DFT results

## antimony selenide iodide (space group No. 62)
PBE+D3 results
calculated widest gap near the Fermi level: 1.315 eV
calculated gap between filled and empty levels: 1.315 eV
experimental value: band gap = 1.71 eV

## La3O6Sc (space group No. 146)
HSE06 results
calculated widest gap near the Fermi level: 5.076 eV
calculated gap between filled and empty levels: 5.076 eV

## Bi2GeTe4, phosphorus atom occupying a tellurium lattice site (next to 3 Bi) in a sheet, site fraction 1/16
PBE results
calculated widest gap near the Fermi level: 0.608 eV
calculated gap between filled and empty levels: 0.000 eV

## germanium(IV) selenide (space group No. 122), neutral oxygen interstitial, 24-atom supercell
HSE06@PBE results
calculated widest gap near the Fermi level: 2.385 eV
calculated gap between filled and empty levels: 2.385 eV
experimental value: undoped GeSe2 (amorphous): optical gap = 2.2 eV (optical absorption)

## SSe5 (space group No. 5)
HSE06@PBE results
calculated widest gap near the Fermi level: 1.302 eV
calculated gap between filled and empty levels: 1.302 eV

## WMoS3Se (space group R3m), neutral Se vacancy, 24-atom cell
HSE06@PBE results
calculated widest gap near the Fermi level: 1.100 eV
calculated gap between filled and empty levels: 1.100 eV

## BNT (space group No. 146)
BLYP results
calculated widest gap near the Fermi level: 2.828 eV
calculated gap between filled and empty levels: 2.828 eV
experimental value: Bi0.5Na0.5TiO3 (rhombohedral perovskite, R3c): band gap = 3.3 eV

## In2Ga2P3As (space group R3m), Si substituting for P (next to 3 Ga and 1 In), 1 in 12
r2SCAN results
calculated widest gap near the Fermi level: 0.722 eV
calculated gap between filled and empty levels: 0.000 eV

## sapphire (aluminum(III) oxide), nitrogen atom occupying an oxygen lattice site, site fraction 1/24
r2SCAN results
calculated widest gap near the Fermi level: 4.282 eV
calculated gap between filled and empty levels: 1.849 eV
experimental value: undoped Al2O3 (α, R-3c): band gap = 8.8 eV (direct)

## Al4OsRu (space group No. 12), neutral ruthenium-on-osmium antisite, 36-atom supercell
HSE06 results
calculated widest gap near the Fermi level: 0.638 eV
calculated gap between filled and empty levels: 0.638 eV

## Al2AsSb (space group No. 160), phosphorus atom occupying an antimony lattice site, site fraction 1/7
HSE06@PBE results
calculated widest gap near the Fermi level: 1.413 eV
calculated gap between filled and empty levels: 1.413 eV

## willemite-II trisilicon tetranitride, aluminum atom occupying a silicon lattice site, dopant: Al, 16.7%
rSCAN results
calculated widest gap near the Fermi level: 4.314 eV
calculated gap between filled and empty levels: 0.000 eV
experimental value: undoped Si3N4 (amorphous): band gap = 5.0 eV (298 K)

## GeSi13 (space group No. 8), neutral germanium-on-silicon antisite (site 3 of 13), 42-atom supercell
HSE06@PBE results
calculated widest gap near the Fermi level: 1.141 eV
calculated gap between filled and empty levels: 1.141 eV

## tungsten sulfide selenide (space group No. 12)
HSE06@PBE results
calculated widest gap near the Fermi level: 1.348 eV
calculated gap between filled and empty levels: 1.348 eV
experimental value: WSeS (P3m1): optical gap = 1.84 eV (film, 1 layer, photoluminescence band centre)

## CaNa3Se4Y (space group No. 215), lead atom occupying an yttrium lattice site, site fraction 1/4
HSE06 results
calculated widest gap near the Fermi level: 2.681 eV
calculated gap between filled and empty levels: 0.795 eV
net spin moment of the cell: 1 μB
largest spin moment on one atom: 0.124 μB

## Hf3O8Zr (space group No. 111)
HSE06 results
calculated widest gap near the Fermi level: 6.101 eV
calculated gap between filled and empty levels: 6.101 eV